First-principles data

Ga2MnS2Se2 (space group P1, triclinic) by r²SCAN+rVV10 => largest local spin magnetic moment μ_spin 4.400 Bohr magnetons
PuBr3 (space group Cmcm), sheet, 2 layers by r²SCAN+D3(BJ) => largest local spin magnetic moment μ_spin 4.803 Bohr magnetons
VMgO3 (space group Cmcm, orthorhombic) by PBEsol => largest local spin magnetic moment μ_spin 0.754 Bohr magnetons
Sr2Fe2OS2F2 (space group I4/mmm), neutral S vacancy, 36-atom cell by HSE06 => largest local spin magnetic moment μ_spin 3.382 Bohr magnetons
PtHf3S8, neutral hafnium-site vacancy (site 1 of 2) in a sheet, 36-atom cell by HLE16 => largest local spin magnetic moment μ_spin 0.447 Bohr magnetons
MnCa2O3 (space group P-3m1, trigonal), indium replacing manganese, 1 in 4 by PBEsol => largest local spin magnetic moment μ_spin 4.280 Bohr magnetons
MnCa2Br6 (space group C2/m, monoclinic), atomically thin sheet, 2 layers by LDA => largest local spin magnetic moment μ_spin 4.324 Bohr magnetons
MnSrTeO6(11-20) surface (space group P312, trigonal), 5.1 Å film by r²SCAN+rVV10 => largest local spin magnetic moment μ_spin 2.313 Bohr magnetons
LiH2AsOF6 (space group Imma, orthorhombic), neutral hydrogen-site vacancy, 44-atom cell by DD-RSH-CAM (remark: doubtful: differences from other cells or methods may come from unequal k-meshes, smearings or other settings) => largest local spin magnetic moment μ_spin 0.427 Bohr magnetons
NiPt5Fe4(1 0 1) surface (space group P4/mmm, tetragonal), 10.6 Å film by HISS (remark: doubtful: the cells may be in different spin or electronic states, so their differences needn't come from the stated change) => largest local spin magnetic moment μ_spin 3.537 Bohr magnetons
Cu2Ti3O8 (space group C2/m) by PBEsol (remark: not the ground state) => largest local spin magnetic moment μ_spin 0.593 Bohr magnetons
α-MoNiO4 by vdW-DF => largest local spin magnetic moment μ_spin 1.565 Bohr magnetons [experiment: ordered moment 1.62 μB (for Ni, 1.5 K, neutron powder diffraction)]